Within r2SCAN+rVV10, anorpiment (arsenic(III) sulfide) (space group #2) is found to have a maximum phonon frequency of 395 cm^-1, a phonon band center of 208 cm^-1, a Debye temperature from the mean phonon frequency of 399 K, a largest phonon band gap of 106 cm^-1, a ZPE of 38.7 meV per atom and an isochoric specific heat capacity (298 K) of 0.456 J/(g K). In the lab, As2S3 (amorphous) shows a Debye temperature of 165 K (low-temperature limit).
CuFeLa2O6 (space group #148) was studied in HSE, where its high-frequency dielectric constant equals 8.19, its refractive index (RI) equals 2.86, its refractive index anisotropy (Δn) equals 0.079, its below-bandgap Fresnel reflectance equals 0.232 and its α_el equals 19.9 Å³ per formula unit.
Within r2SCAN+U, B2CrF8 (space group #15) is found to have an E_form of -2.96 eV per atom.
Sr3GeO (space group Pnma) was studied in r2SCAN+SOC (remark: The undoped crystal's own electrons and holes change the coefficient by 10 μV/K or more up to 10¹⁸ per cm³ at 600 K and up to 10¹⁹ at 900 K, and the second set's often at heavier doping and lower temperature too. Those values hang on the gap, and on giving electrons and holes the same relaxation time. r2SCAN usually makes a gap too narrow. HSE06 gives these bands a gap of 0.70 eV), where its undoped conductivity σ divided by scattering time τ at room temperature equals 3.4e-05 ×10¹⁸ per Ω m s, its undoped conductivity σ divided by scattering time τ at 600 K equals 0.020 ×10¹⁸ per Ω m s and its undoped conductivity σ divided by scattering time τ at 900 K equals 0.22 ×10¹⁸ per Ω m s.
gallium fluoride (space group #167) (evaluated at temperature T = 300 K) was studied in r²SCAN, where its median mean free path Λ of thermal energy carriers equals 25 nm, its median velocity of the phonons responsible for heat conduction equals 3.3 km/s and its median lifetime of heat-carrying phonons equals 6.9 ps.
PPtSc (space group #62) was studied in r2SCAN+SOC (remark: The undoped crystal's own electrons and holes change the coefficient by 10 μV/K or more up to 10²⁰ per cm³ at 300 K, up to 10²¹ at 600 K and up to 10²¹ at 900 K, and the second set's often at heavier doping and lower temperature too. Those values, of which some even have their sign reversed, hang on the overlap, and on giving electrons and holes the same relaxation time. r2SCAN can close a real gap. HSE06 gives these bands no gap), where its thermopower S (undoped, a direction, 300 K) equals -15 μV/K, its thermopower S (undoped, a direction, 600 K) equals -28 μV/K, its thermopower S (undoped, a direction, 900 K) equals -29 μV/K, its Seebeck coefficient S_b of the undoped material at room temperature equals -2 μV/K, its Seebeck coefficient S_b of the undoped material at 600 K equals -8 μV/K and its Seebeck coefficient S_b of the undoped material at 900 K equals -14 μV/K.
Within r2SCAN+U, CuNiO7P2 (space group #5) is found to have an E_form of -1.99 eV per atom.
Within r2SCAN+SOC, electrons in Y4C3 (space group I-43d) (remark: The undoped crystal's own electrons and holes change the coefficient by 10 μV/K or more up to 10¹⁸ per cm³ at 900 K, and the second set's often at heavier doping and lower temperature too. Those values hang on the gap, and on giving electrons and holes the same relaxation time. r2SCAN usually makes a gap too narrow. HSE06 gives these bands a gap of 1.13 eV) is found to have a Seebeck coefficient at 600 K and a carrier concentration of 1e+18 cm⁻³ of -555 μV/K, a Seebeck coefficient at 600 K and a carrier concentration of 1e+19 cm⁻³ of -360 μV/K, a Seebeck coefficient at 600 K and a carrier concentration of 1e+20 cm⁻³ of -179 μV/K and a Seebeck coefficient at 600 K and a carrier concentration of 1e+21 cm⁻³ of -68 μV/K.
SnSr2 (space group #62) was studied in HSE06+SOC, where its undoped electrical conductivity over relaxation time along the c axis at room temperature equals 7.8e-06 ×10¹⁸ per Ω m s, its undoped electrical conductivity over relaxation time along the c axis at 600 K equals 0.0074 ×10¹⁸ per Ω m s and its undoped electrical conductivity over relaxation time along the c axis at 900 K equals 0.11 ×10¹⁸ per Ω m s.
AsBa2BiMg (space group #36) (evaluated at temperature T = 300 K) was studied in r2SCAN+rVV10, where its size of cubic forces relative to harmonic forces in per cent for classical thermal motion equals 19, its four-phonon share of heat-carrying phonon scattering in per cent equals 6 and its percentage of lattice thermal conductivity from wave-like tunnelling equals 3.
Within r²SCAN, TbPtSb (space group F-43m) (at 600 K) is found to have a phonon frequency below which 50% of the heat is carried of 51 cm^-1 and a phonon frequency below which 90% of the heat is carried of 140 cm^-1.
BiCuS4Sn (space group #74) was studied in r²SCAN (remark: may be too low, without LO-TO splitting), where its maximum phonon frequency equals 334 cm^-1.
Within r2SCAN and r2SCAN+rVV10, Tl3VS4 (space group I-43m) (remark: signs depend on the cell's orientation) is found to have a Pockels tensor component r41 (electronic part) of -1.27 pm/V.
Within r2SCAN+SOC, p-type transport in teepleite (BClH4Na2O4) (remark: The holes are so heavy that they may hop rather than move in bands, which the calculation assumes) is found to have a Seebeck coefficient at 600 K and a carrier concentration of 1e+18 cm⁻³ of 789 μV/K, a Seebeck coefficient at 600 K and a carrier concentration of 1e+19 cm⁻³ of 590 μV/K, a Seebeck coefficient at 600 K and a carrier concentration of 1e+20 cm⁻³ of 392 μV/K and a Seebeck coefficient at 600 K and a carrier concentration of 1e+21 cm⁻³ of 193 μV/K.
O8SnZr3 (space group #215) was studied in r²SCAN, where its E_form equals -3.23 eV per atom.
Sn2O(SO4) (space group P-421c) was studied in r²SCAN, where its average on-site force constant of Sn equals 135 N/m, its average on-site force constant of S equals 1169 N/m and its average on-site force constant of O equals 298 N/m.
La3O7Te (space group #63) was studied in r²SCAN (remark: has imaginary modes), where its frequency of the most unstable phonon mode equals -611 cm^-1.
AsCuO2 (space group #5) was studied in r²SCAN, where its elastic constant C11 equals 65.1 GPa, its elastic constant C12 equals 20.8 GPa, its elastic constant C13 equals 31.7 GPa, its elastic constant C22 equals 72.4 GPa, its elastic constant C23 equals 31.4 GPa and its elastic constant C33 equals 119 GPa.
Within HSE06+SOC, p-type transport in cadmium uranate (space group #65) is found to have a Seebeck coefficient at 600 K and a carrier concentration of 1e+18 cm⁻³ of 831 μV/K, a Seebeck coefficient at 600 K and a carrier concentration of 1e+19 cm⁻³ of 632 μV/K, a Seebeck coefficient at 600 K and a carrier concentration of 1e+20 cm⁻³ of 434 μV/K and a Seebeck coefficient at 600 K and a carrier concentration of 1e+21 cm⁻³ of 236 μV/K.
Within r²SCAN, huntite-type yttrium gallium borate (space group #155) (remark: signs depend on the cell's orientation) is found to have a SHG coefficient d11 of 2.05 pm/V.
N-type carriers in ordered ZnTe0.75Se0.25 (space group #215) was studied in r2SCAN+SOC, where its Seebeck coefficient at room temperature and a carrier concentration of 1e+18 cm⁻³ equals -300 μV/K, its Seebeck coefficient at room temperature and a carrier concentration of 1e+19 cm⁻³ equals -142 μV/K and its Seebeck coefficient at room temperature and a carrier concentration of 1e+20 cm⁻³ equals -43 μV/K.
γ-GeSe4Sr2 was studied in r2SCAN+rVV10, where its volume per atom equals 28.7 Å³ per atom. As measured, it has a volume of 28.70 Å³/atom (diffraction).
spinel CdDy2S4 was studied in r2SCAN+rVV10 (remark: without LO-TO splitting), where its highest optical phonon frequency at Γ equals 344 cm^-1.
Within r²SCAN, Sr2ScRuO6 (space group Fm-3m) (remark: has imaginary modes; without LO-TO splitting) is found to have a highest optical phonon frequency at Γ of 830 cm^-1.
HgBeTe2 (space group P-4m2) was studied in r2SCAN+rVV10 and r2SCAN, where its elastic constant C11 equals 84.4 GPa, its elastic constant C12 equals 25.7 GPa, its elastic constant C13 equals 42.1 GPa, its elastic constant C33 equals 76.8 GPa, its elastic constant C44 equals 28.0 GPa and its elastic constant C66 equals 14.6 GPa.
orthorhombic palladium monogermanide was studied in r²SCAN, where its a-axis resistivity at room temperature equals 14 uOhm cm, its ρ (I ∥ b) at room temperature equals 15 uOhm cm and its resistivity parallel to c at room temperature equals 18 uOhm cm. Measurements on PdGe (Pnma) find a resistivity of 30 μΩ cm (film, 295 K) and a resistivity of 13 μΩ cm (grown by annealing Pd film on undoped Ge(001)).
InPd2Tm (space group #225) was studied in r²SCAN, where its root mean square electron velocity on the Fermi surface equals 0.78 ×10⁶ m/s, its Allen–Dynes logarithmically averaged phonon energy equals 8.0 meV, its Allen–Dynes root-mean-square phonon frequency ω_2 equals 9.9 meV, its product λ⟨ω²⟩ of electron-phonon coupling strength and mean-square phonon energy equals 50 meV², its energy below which phonons contribute 50% of the EPC constant λ equals 8.5 meV and its maximum phonon energy equals 19 meV.
N-type carriers in InNaO6Si2 (space group #15) was studied in HSE06+SOC, where its Seebeck coefficient at 600 K and a carrier concentration of 1e+18 cm⁻³ equals -476 μV/K, its Seebeck coefficient at 600 K and a carrier concentration of 1e+19 cm⁻³ equals -281 μV/K and its Seebeck coefficient at 600 K and a carrier concentration of 1e+20 cm⁻³ equals -112 μV/K.
delafossite copper scandium oxide (space group #166) (evaluated at temperature T = 300 K) was studied in r²SCAN, where its median mean free path Λ of thermal energy carriers equals 86 nm, its median velocity of the phonons responsible for heat conduction equals 3.9 km/s and its median lifetime of heat-carrying phonons equals 25 ps.
Within HSE06+SOC, ScSrTe4Y (space group #10) is found to have a number density of carriers of each sign without doping at 600 K of 2.3e+16 cm⁻³ and a number density of carriers of each sign without doping at 900 K of 5.2e+17 cm⁻³.
Eu2MgO7Si2 (space group #113) was studied in r²SCAN, where its vibrational contribution to the free energy at 50 K equals 78 meV per atom, its vibrational contribution to the free energy at 100 K equals 76 meV per atom, its vibrational contribution to the free energy at 200 K equals 66 meV per atom, its vibrational contribution to the free energy at 298 K equals 49 meV per atom, its vibrational contribution to the free energy at 600 K equals -38 meV per atom and its vibrational contribution to the free energy at 1000 K equals -205 meV per atom.
SSb2Te2 (space group #166) was studied in HSE06+SOC, where its intrinsic a-axis conductivity per unit relaxation time (σ_a/τ) at room temperature equals 0.018 ×10¹⁸ per Ω m s, its intrinsic a-axis conductivity per unit relaxation time (σ_a/τ) at T = 600 K equals 0.25 ×10¹⁸ per Ω m s, its intrinsic a-axis conductivity per unit relaxation time (σ_a/τ) at T = 900 K equals 0.93 ×10¹⁸ per Ω m s, its undoped electrical conductivity over relaxation time along the c axis at room temperature equals 0.0086 ×10¹⁸ per Ω m s, its undoped electrical conductivity over relaxation time along the c axis at 600 K equals 0.10 ×10¹⁸ per Ω m s and its undoped electrical conductivity over relaxation time along the c axis at 900 K equals 0.35 ×10¹⁸ per Ω m s.